Calculated properties

crystal  space group  observed  theory  Δn  refractive index (RI)
Rb₃TlCl₄  P4/mmm  -  r²SCAN, of the electrons alone, at long wavelengths  0.020  1.755
ZrSe3  P21/m  -  r²SCAN, of the electrons alone  0.826  3.051
CuVO₃  Fmmm  -  r²SCAN, of the electrons alone  0.207  2.356
SnICl  Pnma  -  r²SCAN, of the electrons alone, at long wavelengths  0.370  2.460
Cu2CdTiSe4  I-42m  -  r²SCAN, of the electrons alone, at long wavelengths  0.252  3.271
rubidium niobate  R3m  -  HSE06, of the electrons alone, at long wavelengths  0.140  2.060
CaHgO2  R-3m  -  HSE06, of the electrons alone, at long wavelengths  0.258  1.898
2H-tungsten disulfide  P6₃/mmc  size of the birefringence = 1.31 (roughly, optically negative, for light of 1,550 nm, by spectroscopic ellipsometry, on exfoliated multilayer flakes), refractive index = 3.75 (at 1550 nm, in the basal plane, spectroscopic ellipsometry)  r²SCAN, of the electrons alone, at long wavelengths  1.311  3.264
Ca₃SnSe₄  P4/mmm  -  r²SCAN, of the electrons alone, at long wavelengths  1.051  3.300
alpha-MoO₃·H₂O  -  -  r²SCAN, of the electrons alone, at long wavelengths  0.272  1.869
scandium oxyfluoride  Pmmn  -  r²SCAN, of the electrons alone, at long wavelengths  0.269  1.872
thortveitite-type magnesium pyrophosphate  -  Mg2P2O7 (monoclinic, P21/c): refractive index = 1.604 (at 589 nm)  r²SCAN, of the electrons alone, at long wavelengths  0.033  1.625
Ruddlesden-Popper Sr2ZrO4  I4/mmm  -  r²SCAN, of the electrons alone, at long wavelengths  0.026  1.971
Tl2W2O7  Amm2  -  r²SCAN, of the electrons alone, at long wavelengths  0.089  2.320
geikielite (magnesium titanate)  R3̄  refractive index = 2.19 (geikielite (hexagonal), mean index)  HSE06, of the electrons alone, at long wavelengths  0.233  2.024
NbSe₂I₂  P1̄  -  r²SCAN, of the electrons alone  0.509  2.610
YOBr  P4/nmm  -  r²SCAN, of the electrons alone, at long wavelengths  0.137  1.989
cadmium indium telluride  I4̄2m  -  r²SCAN, of the electrons alone, at long wavelengths  0.023  2.930
CsNa₂PS₄  Pmn2₁  -  r²SCAN, of the electrons alone, at long wavelengths  0.039  1.912
LiMoO₃F  P2₁/m  -  HSE06, of the electrons alone, at long wavelengths  0.268  1.811
silicon sesquioxide  R3̄c  Si2O3 (phase not stated): refractive index = 1.55 (film, at 1000 nm)  HSE06, of the electrons alone, at long wavelengths  0.035  1.600
K2Mg(CO3)2  R-3m  -  HSE06, of the electrons alone, at long wavelengths  0.146  1.547
NbO₂(ClO₂)  Cc  -  r²SCAN, of the electrons alone, at long wavelengths  0.164  2.163
calcium tantalum oxynitride  P2₁2₁2₁  -  r²SCAN, of the electrons alone, at long wavelengths  0.413  2.505
Rb₂TiOCl₄  P4mm  -  r²SCAN, of the electrons alone, at long wavelengths  0.028  1.657
calcium thiocyanate  C2/c  -  r²SCAN, of the electrons alone  0.344  1.897
Ga₂Se₂S  Imm2  -  r²SCAN, of the electrons alone, at long wavelengths  0.074  2.538
NaAs₄O₆Br  C2/m  -  r²SCAN, of the electrons alone, at long wavelengths  0.342  1.948
YTeBr  Pmmn  -  r²SCAN, of the electrons alone  0.569  2.319
RbCdVSe₄  I4̄  -  r²SCAN, of the electrons alone  0.242  2.448
Li₂SbAsTe₄  R3̄m  -  r²SCAN, of the electrons alone, at long wavelengths  1.241  4.350
LiLaS₂  P3m1  -  r²SCAN, of the electrons alone, at long wavelengths  0.292  2.152